Computed values

| crystal | space group | case | theory | remark | result | measured |
|---|---|---|---|---|---|---|
| Ba<sub>2</sub>O<sub>6</sub>SnTi | P4/mmm | +1% axial strain in the [100] direction | PET-OMat-S (machine-learned potential) | - | volume 14.0 Å³/atom | - |
| AgAl<sub>2</sub>Ni | R3m | - | EAM (force field) | doubtful: it relaxed to a cell whose proportions differ from the given one's by over 8% | bulk modulus 107 GPa | - |
| Rb6SbPTe8 | Amm2 | - | PET-OMat-S (machine-learned potential) | - | volume 44.9 Å³/atom | - |
| cubic BaO<sub>3</sub>Sn | - | -0.75% axial strain in the [110] direction | PBE+rVV10L | - | volume 14.5 Å³/atom | unstrained BaO3Sn (Pm-3m): volume = 13.87 Å³/atom (diffraction) |
| GeMgO<sub>2</sub> | P4mm | - | rev-vdW-DF2 | - | hole mass (harmonic mean over directions) 1.465 m_e | - |
| GaSe | - | sheet, -1.5% uniaxial strain in its plane, at right angles to a shortest lattice vector | GGA-PBE | - | computed smallest direct gap 2.032 eV | - |
| LiBiO3 | R-3 | - | WC | - | computed smallest direct gap 1.272 eV | LiBiO3 (Pccn): optical gap = 1.8 eV (diffuse reflectance) |
| CdMg<sub>2</sub>Te<sub>6</sub>W | Imm2 | - | SCAN | doubtful: it includes the strain energy of another functional's geometry | formation energy -0.09 eV/atom | - |
| Al<sub>3</sub>CoCu<sub>3</sub> | Imm2 | (100) biaxial strain, ε = +2.25% | GGA-PBEsol | - | density of states within about 0.2 eV of the Fermi level 0.392 states/eV per atom; energy relative to the unstrained cell 7.614 meV/atom | - |
| ThCr2Si2-type As<sub>2</sub>BaFe<sub>2</sub> | - | (110) biaxial strain, ε = -2.25% | r²SCAN | doubtful | density of states within about 0.2 eV of the Fermi level 0.591 states/eV per atom | - |
| Fe3Co2Pd | Cmmm | - | MACE-MPA-0 (machine-learned potential) | doubtful: it relaxed to a cell whose proportions differ from the given one's by over 8% | volume 12.5 Å³/atom | - |
| AlGa<sub>2</sub>O<sub>6</sub>Sc | Cm | - | GGA-PBEsol | - | mean electron effective mass 0.35 m_e | - |